DFT results

1. Ta₄WRu₃ (I4/mmm): LDA+SOC (remark: doubtful: it includes the strain energy of another functional's geometry) E_form -0.25 eV per atom
2. Ta3Co2In3 (P-62m): MACE-MPA-0 (machine-learned potential) c44 71.87 GPa, Voigt-Reuss-Hill Poisson ratio ν_VRH 0.332, polycrystalline longitudinal sound velocity 4.438 km s⁻¹, shear sound speed (polycrystalline) 2.227 km s⁻¹, elastic Debye temperature θ_D 288.9 K
3. IrAgCu₂ (P2/m): r2SCAN average of the 12 shortest interatomic distances from the Ir site 2.690 angstrom
4. ordered In₀.₇₅Al₀.₂₅As₀.₅P₀.₅ (Fmm2): HSE06 (remark: doubtful: it includes the strain energy of another functional's geometry) E_form -0.42 eV per atom
5. Ca2AsCl (P4/mmm): PBEsol E_form -1.65 eV per atom
6. K₂HfWO₆ (Fm3̄m): PBEsol VRH shear modulus G 115.2 GPa, isotropic Young's modulus in the Voigt–Reuss–Hill (VRH) scheme 286.1 GPa, Voigt-Reuss-Hill Poisson ratio ν_VRH 0.241, polycrystalline longitudinal sound velocity 6.987 km s⁻¹, shear sound speed (polycrystalline) 4.079 km s⁻¹
7. NbAu₄ (I4/m), -2.4% axial strain in the [001] direction: r2SCAN average transverse strain 1.089 %
8. rock salt MgSe, -3% axial strain in the [111] direction: RS-DDH theoretical E_g 2.55 eV [measured: unstrained MgSe (zinc blende, F-43m): band gap = 4.05 eV (300 K)]
9. AlTe (R3m), under 4 GPa pressure: PBEsol+D3(BJ) (remark: doubtful: the gap is so narrow that the bands may be crossed or inverted) theoretical minimum direct band gap 2.015 eV
10. ordered HgTe₀.₅Se₀.₅ (P4̄m2): HSE06 theoretical E_g 0.00 eV
11. Ca₅P₈ (C2/m): PET-OMAD-S+D3(BJ) (machine-learned potential) cell volume per atom 20.8 A^3/atom
12. CdMnTe₂ (Pmm2): HSE06 (remark: not the ground state) theoretical E_g 1.59 eV [measured: CdMnTe2 (alloy, F-43m): band gap = 2.2 eV (293 K, optical absorption edge)]
13. W₂SiP (P4mm): SOGGA11 (remark: without LO-TO splitting) highest optical phonon frequency at Γ 350 cm^-1
14. HfPd₅ (Cmmm): v2-sregTM density of states N(E) averaged over approximately E_F ± 0.2 eV 0.397 states/eV per atom
15. Rb₃Sc₃Te₄Se₂ (C2/m): r2SCAN average distance from Te to its 3 nearest neighbors 2.971 angstrom, average distance from Se to its 3 nearest neighbors 2.755 angstrom
16. YSc₂InN₄ (I4̄m2), -2.4% equibiaxial strain in (001): MACE-MPA-0 (machine-learned potential) cell volume per atom 12.3 A^3/atom
17. ZrNiGe half-Heusler, (001) biaxial strain, ε_∥ = +3%, ε_⊥ = 0: PBEsol E_strain 30.18 meV/atom, mean in-plane normal stress in the tension-positive convention 9.241 GPa
18. ordered Cd₀.₈Hg₀.₂Se₀.₂Te₀.₈ (I4̄m2): Stillinger-Weber (force field) VRH shear modulus G 20.22 GPa, isotropic Young's modulus in the Voigt–Reuss–Hill (VRH) scheme 52.68 GPa, c11 73.47 GPa, c12 25.83 GPa, c13 34.08 GPa, c33 65.81 GPa
19. Mg₂ZrN₂ (P3̄m1): PBEsol density of states N(E) averaged over approximately E_F ± 0.2 eV 0.252 states/eV per atom, VRH shear modulus G 57.95 GPa, isotropic Young's modulus in the Voigt–Reuss–Hill (VRH) scheme 149.0 GPa, c11 303.1 GPa, c12 64.73 GPa, c13 31.29 GPa
20. K3Y2LuTe6 (C2/m): PBEsol cell volume per atom 33.9 A^3/atom
21. RaPbTeO6 (P312): r2SCAN E_form -1.62 eV per atom
22. NaBeAs (P6₃/mmc): HSE06 E_form -0.50 eV per atom
23. CdIn₂HfO₆ (R3), in the CdIn₂GeO₆ lattice: PBEsol (remark: without LO-TO splitting) highest optical phonon frequency at Γ 690 cm^-1
24. ZrPt2S2Se4 (P3m1): r2SCAN+D3(BJ) mass per unit volume 7.277 g/cm3, average nearest-neighbour interatomic distance 2.517 angstrom, a 3.688 angstrom, unit-cell edge length c 16.69 angstrom, average of the 6 shortest interatomic distances from the Zr site 2.618 angstrom
25. Hg₃In₃As₂PSe₃ (Cm): HSE06 E_form -0.35 eV per atom
26. RuNiSi₂ (P4mm): vdW-DF2 theoretical E_g 0.00 eV
27. Hg₇Se₅Te₂ (R3̄m): r2SCAN+rVV10 E_form -0.12 eV per atom
28. TaZrMo₂P₄ (Pmm2), in the TaNbMo₂P₄ lattice: LDA theoretical E_g 0.00 eV
29. GdPdSb (F4̄3m): r2SCAN largest local spin magnetic moment μ_spin 6.821 μ_B
30. La₂Mn₂O₃S₂ (I4/mmm): r2SCAN E_form -2.60 eV per atom
31. Ti₅Mo₄Al (P4/mmm): PBEsol density of states N(E) averaged over approximately E_F ± 0.2 eV 1.294 states/eV per atom
32. Pd3Ga (Pm-3m): PBEsol (remark: without LO-TO splitting) highest optical phonon frequency at Γ 229 cm^-1